Simulation summary

ordered Sc0.6Al0.4N in C2/m, neutral Vac_N center (next to 1 Al and 5 Sc), relative to the pure elements, supercell of 30 atoms by r²SCAN (remark: doubtful: it includes the strain energy of another functional's geometry) -> energy of formation 4.4 eV
BiSbS3, neutral Vac_Sb center in a sheet, calculated in a cell of 20 atoms by r²SCAN -> calculated largest energy gap near the Fermi level 0.561 eV, calculated highest occupied to lowest unoccupied eigenvalue gap 0.000 eV
InNbSi2(11-20) in R3m, 6.9 Å thin film by PBE -> workfunction 4.5 eV
SrMg2FeH8 in P-3m1, neutral Li_i center, relative to the pure elements, supercell of 36 atoms by SCAN (remark: doubtful: it includes the strain energy of another functional's geometry) -> energy of formation 1.1 eV
Mo in R-3m by MACE-MPA-0 (machine-learned potential) -> volume 16 Å^3/atom; vs observed: Mo (Im-3m): volume 15.57 Å³/atom (diffraction)
HfZrTiSiO8 in I-4m2 by PBEsol -> CBM effective mass 1.57 m_e
Fe2AlB2(100) in Cmmm, 4.3 Å thin film by PBEsol -> γ_surf 3.3 J/m^2
Li, slab model of the (110) surface, thickness of about 10 Å, with substitution of the outermost Li by Pb by PBEsol -> mean NN distance 2.975 Å, distance between the outermost atomic planes 7.430 Å, nearest-neighbour separation between a substitutional atom and the host film 3.014 Å